First-principles data

[r²SCAN] Ta2Se [C2/m]: calculated band gap = 0.00 eV; vs experiment: Ta2Se (P4/nmm): band gap 0 eV (a metal, no gap)
[r²SCAN+U with independent particles and r²SCAN+U's gap, where absorption reaches 1 per μm] Cr8O21 [P-1] (remark: by direct transitions alone, 0.06 eV above the indirect gap): photon energy at which absorption reaches 1 per μm = 1.57 eV